{"formula": "alpha-Si3N4", "sg": "P31c", "case": "+0.5% uniaxial strain along [1-100]", "xc": "MACE-MPA-0+D3(BJ) (machine-learned potential)", "average volume per atom [Å³ per atom]": 10.5, "measured": "unstrained Si3N4 (P31c): volume = 10.49 Å³/atom (diffraction)"}
{"formula": "InNO3", "sg": "No. 160", "case": "with the lattice vectors of AgNO3", "xc": "DFT (PBEsol)", "Hill-averaged shear modulus GH [GPa]": 8.93, "E_VRH [GPa]": 24.64, "νH": 0.380, "longitudinal sound velocity vl (polycrystalline) [km s⁻¹]": 3.159, "polycrystalline transverse sound velocity [km s⁻¹]": 1.390, "ΘD (elastic) [K]": 200.2}
{"formula": "molybdenum rhenium selenide (MoReSe4)", "sg": "No. 187", "case": "under 3 GPa pressure", "xc": "optB88-vdW", "average volume per atom [Å³ per atom]": 20.2}
{"formula": "3R-InSe", "xc": "optB88-vdW", "calculated Eg (direct) [eV]": 0.186, "measured": "smallest direct gap = 1.35 eV (rhombohedral)"}
{"formula": "infinite-layer CuCaO2", "xc": "DFT (PBEsol)", "D_calc [g/cm³]": 4.903, "avg. NN distance rNN [Å]": 2.052, "unit-cell edge length a [Å]": 3.822, "lattice parameter c [Å]": 3.145, "avg. NN distance at the Cu site (4 neighbors) [Å]": 1.911, "measured": "a = 3.85, c = 3.16 Å (tetragonal)"}
{"formula": "MoW3S5Se3", "sg": "No. 156", "xc": "rev-vdW-DF2", "average volume per atom [Å³ per atom]": 18.9}
{"formula": "zinc cadmium gallium oxide (ZnCdGa4O8)", "sg": "No. 216", "xc": "DFT (r2SCAN)", "average volume per atom [Å³ per atom]": 11.0}
{"formula": "TiCrCSi", "sg": "R3m", "xc": "LAK", "calculated band-gap energy [eV]": 0.00}
{"formula": "nickel hydride (NiH)", "sg": "No. 225", "xc": "MACE-MPA-0 (machine-learned potential)", "bulk elastic modulus [GPa]": 191, "measured": "bulk modulus = 191 GPa (gamma2, fcc metal lattice with octahedral H (rocksalt), powder, 300 K, x-ray diffraction equation of state)"}
{"formula": "CaCo2S4", "sg": "Fd-3m", "xc": "WC", "average volume per atom [Å³ per atom]": 17.9}
{"formula": "L10 RhTi", "case": "-1% (110) biaxial strain", "xc": "DFT (PBE)", "average volume per atom [Å³ per atom]": 14.8, "measured": "unstrained RhTi (P4/mmm): volume = 14.95 Å³/atom (diffraction)"}
{"formula": "gallium aluminum antimonide (GaAlSb2)", "sg": "No. 160", "xc": "DFT (LDA)", "calculated Eg (direct) [eV]": 0.168}
{"formula": "aluminum sulfide (Al2S3)", "sg": "No. 167", "case": "+2% (0001) biaxial strain", "xc": "HSE06@PBE", "calculated Eg (direct) [eV]": 3.680, "measured": "unstrained Al2S3 (P61): band gap = 4.1 eV"}
{"formula": "Ge2ZrTiO6", "sg": "No. 25", "xc": "DFT (PBEsol)", "me* [m₀]": 0.44}
{"formula": "hcp Al", "sg": "No. 194", "xc": "SevenNet-l3i5 (machine-learned potential)", "average volume per atom [Å³ per atom]": 16.5, "measured": "Al (Fm-3m): volume = 16.41 Å³/atom (diffraction)"}
{"formula": "hafnium cobalt platinum silicide (Hf2CoPt3Si4)", "sg": "No. 115", "xc": "LAK", "net spin moment [μB/atom]": 0.06}